Within r²SCAN, Mg2SnSiO6 (R3) is found to have a bulk modulus B of 176 GPa.
marcasite-type nickel diantimonide was studied in r²SCAN, where its cell length a equals 5.212 Å, its cell parameter along the b axis equals 6.310 Å, its unit cell dimension c equals 3.855 Å, its theoretical density equals 7.916 g/cm3, its mean nearest-neighbor separation equals 2.540 Å and its shortest Sb–X distance (X in the first shell) equals 2.540 Å. In the lab, it shows a = 5.182, b = 6.317, c = 3.84 Å (diffraction, on the paper's own axes) and a density of 7.984 g/cm³ (marcasite, 298 K).
Within PBEsol, TiNbCuAl5 (P4/mmm) (-2% biaxial strain in the (001) plane) is found to have a mean atomic volume of 14.9 Å³ per atom.
Ge11Si (P3m1, No. 156) was studied in GFN1-xTB (tight binding), where its bulk modulus B equals 70 GPa.
Within r²SCAN, Sr2HfSnO6 (strontium hafnium tin oxide) (Fm-3m, No. 225) (pressurized to 3 GPa) is found to have a mean atomic volume of 13.4 Å³ per atom.
Within PBEsol, Lu2ScAlO6 (lutetium scandium aluminum oxide) (R3, No. 146) is found to have a directionally averaged hole effective mass (harmonic mean) of 2.232 m_e and an E_rel (reference: R-3 ordering, 73% unlike pairs) of 34.58 meV/atom.
intermetallic Co3Pt2Mn (P4/mmm, No. 123) was studied in WC, where its calculated bandgap equals 0.00 eV.
Y2ScGaN4 (R-3m) (-3% uniaxial strain along [1-100]) was studied in PBEsol, where its mean atomic volume equals 12.2 Å³ per atom.
Within r²SCAN, molybdenum mononitride (MoN) (P63/mmc, No. 194) is found to have a formation energy of -0.53 eV/atom. When MoN (phase not stated) is measured, the formation enthalpy is -0.363 eV/atom.
Zr2RuNiSi2 (zirconium ruthenium nickel silicide) (R-3m, No. 166) was studied in PET-OMat-S (machine-learned potential), where its Voigt–Reuss–Hill shear modulus equals 42.57 GPa, its Young's modulus (Voigt–Reuss–Hill average) equals 115.3 GPa, its elastic constant C11 equals 171.8 GPa, its elastic constant C12 equals 109.6 GPa, its elastic constant C13 equals 107.6 GPa and its elastic constant C33 equals 193.6 GPa.
Within PBEsol, a two-dimensional crystal of tin(II) oxide (SnO) (-0.8% in-plane biaxial strain) (remark: doubtful) is found to have a maximum first-shell bond length around tin of 2.164 Å.
Within SevenNet-l3i5 (machine-learned potential), BaSrZr2O6 (barium strontium zirconium oxide) (I-42m, No. 121) is found to have a formation energy of -3.23 eV/atom.
wurtzite beryllium telluride was studied in LDA, where its Voigt–Reuss–Hill shear modulus equals 44.10 GPa, its Young's modulus (Voigt–Reuss–Hill average) equals 108.0 GPa, its elastic constant C11 equals 130.6 GPa, its elastic constant C12 equals 39.16 GPa and its elastic constant C13 equals 25.81 GPa.
Within PBE, Sc5InN6 (scandium indium nitride) (Cmmm, No. 65) ((100) plane strained biaxially by +1.5%) is found to have a directionally averaged hole effective mass (harmonic mean) of 0.347 m_e, a strain energy per atom of 5.836 meV/atom and a mean in-plane stress (negative in compression) of 5.273 GPa.
Within GW (G0W0@PBE), YNaAsBr (R3m, No. 160) is found to have a calculated bandgap of 2.89 eV.
Within PBEsol, Ta2TiC3 (tantalum titanium carbide) (P-3m1, No. 164) (uniaxial strain ∥ [0001]: -1.2%) is found to have a calculated bandgap of 0.00 eV.
TaMo (Cmmm) (-0.8% biaxial strain in the (001) plane) was studied in PBEsol, where its DOS near EF (about ±0.2 eV) equals 0.667 states/eV per atom, its average vF equals 6.990 10⁵ m/s, its strain energy per atom equals 2.026 meV/atom and its mean in-plane stress (negative in compression) equals -2.730 GPa.
lonsdaleite germanium (uniaxial strain ∥ [11-20]: -1.5%) was studied in GFN1-xTB (tight binding) (remark: without LO-TO splitting), where its highest phonon wavenumber at q = 0 (without LO–TO splitting) equals 237 cm-1. Experimentally, unstrained Ge (4-layer polytype, P63/mmc) has a highest zone-centre phonon of 299 cm⁻¹ (powder, Raman).
Zr3C (zirconium carbide) (P6322, No. 182) was studied in SevenNet-0 (machine-learned potential), where its formation energy equals -0.49 eV/atom.
Pb2ZrSnO6 (lead zirconium tin oxide) (R3m, No. 160) ((0001) plane strained biaxially by -1.6%) was studied in PBE, where its directionally averaged hole effective mass (harmonic mean) equals 0.813 m_e.
Within PET-OMat-S (machine-learned potential), GeSc2Se2Te2 (I-4m2, No. 119) ((001) plane strained biaxially by +1%) is found to have a mean atomic volume of 27.0 Å³ per atom.
W2Mo2S7Se (Pm) (-0.8% biaxial strain in the (001) plane) was studied in r²SCAN+D3(BJ), where its mean atomic volume equals 18.0 Å³ per atom.
Within LDA, Cd4Te3S (Cm, No. 8) (remark: doubtful: the gap is so narrow that the bands may be inverted) is found to have an electron effective mass m* of 0.05 m_e.
Within r²SCAN, WRu3O8 (tungsten ruthenium oxide) (Pmmm, No. 47) ((001) plane strained biaxially by +0.5%) is found to have a mean atomic volume of 10.8 Å³ per atom.
InGa2N3 (indium gallium nitride) (Cm, No. 8) ((001) plane strained biaxially by -3%) was studied in PBEsol, where its strain energy per atom equals 22.31 meV/atom and its mean in-plane stress (negative in compression) equals -9.307 GPa.
InGaSb2N4 (P3m1) was studied in PET-OMAD-S (machine-learned potential), where its elastic constant C11 equals 93.58 GPa, its elastic constant C12 equals 76.63 GPa, its elastic constant C13 equals 21.93 GPa, its elastic constant C33 equals 59.30 GPa and its elastic constant C44 equals -26.88 GPa.
wurtzite gallium monoarsenide (P63mc, No. 186) was studied in GFN1-xTB (tight binding), where its mean atomic volume equals 24.1 Å³ per atom. Experiment gives GaAs (F-43m) a volume of 22.59 Å³/atom (diffraction).
In2GaSe4 (indium gallium selenide) (P3m1, No. 156) (lattice parameters set to In2GaS4 values) was studied in PBE+D3(BJ), where its DOS near EF (about ±0.2 eV) equals 0.439 states/eV per atom.
beta-NiZn (Pm-3m) was studied in PBEsol (remark: without LO-TO splitting), where its highest phonon wavenumber at q = 0 (without LO–TO splitting) equals 254 cm-1.
Within PBE, Cs2CuInI6 (cesium copper indium iodide) (Fm-3m, No. 225) is found to have a lowest zone-center optical phonon frequency (negative if imaginary) of 10.47 cm-1.
LiGaVS4 (lithium gallium vanadium sulfide) (Imma, No. 74) (biaxially strained by +3% in the (100) plane, cell otherwise fixed) was studied in PBEsol, where its DOS near EF (about ±0.4 eV) equals 0.469 states/eV per atom, its spin polarization near EF equals 67.82 %, its largest local spin magnetic moment μ_spin equals 1.008 μB and its mean in-plane stress (negative in compression) equals 4.061 GPa.
Within PBE, W2ReO9 (Cmmm) (remark: doubtful) is found to have a formation energy of -1.95 eV/atom.